SevenNet-0 (machine-learned potential) predicts that Hf2 O6 Sn1 [#71] has a frequency of the lowest Γ-point optical mode (negative values denote imaginary frequencies) of -137.4 cm⁻¹.

MACE-MPA-0+D3(BJ) (machine-learned potential) gives Mo1 S2 Te2 W1 [#187] (biaxially strained by -0.75% in the (0001) plane) (remark: without LO-TO splitting) a highest-frequency Γ mode without LO–TO splitting of 406 cm⁻¹.

PBEsol+D3 gives hcp gold [#194] ((11-20)-plane biaxial strain: +1%, cell clamped out of plane) (remark: doubtful) a near-Fermi-level density of states (DOS, window half-width ≈ 0.2 eV) of 0.317 states/eV per atom.

PBEsol+D3 predicts that Al3 As4 In2 Sb1 [#160] has a CBM effective mass of 0.05 m_0.

r2SCAN predicts that Lu1 Te2 Tl1 [#140] (remark: without LO-TO splitting) has a highest-frequency Γ mode without LO–TO splitting of 164 cm⁻¹.

PBEsol predicts that Cd2 Mn1 S3 [#119] (remark: doubtful) has a reciprocal of the direction-averaged inverse hole effective mass of 1.567 m_0.

PBE predicts that C [Fd-3m] has a density ρ of 3.502 g/cm³, a ⟨d_NN⟩ of 1.547 Å, an a-axis lattice constant of 3.572 Å and an average distance from the C site to its 4 nearest neighbors of 1.547 Å. Experiment gives it a density of 3.51 g/cm³ (diamond, 298 K, type I) and a = 3.567 Å (diamond).

PBEsol gives InPO4 (indium phosphate) [#141] a Θ_D (elastic) of 514.3 K.